Task: estimate the DFT-r2SCAN result for Cu$_4$USi$_2$ (Pnnm, #58).
Answer: volume 14.7 Å³/atom

Task: estimate the DFT-HSE06 result for SrMo$_2$O$_{11}$Se$_2$ (P$\bar{1}$, #2).
Answer: volume 16.0 Å³/atom
As measured, SrMo2O11Se2 (P-1) has a volume of 14.75 Å³/atom (200 K, diffraction).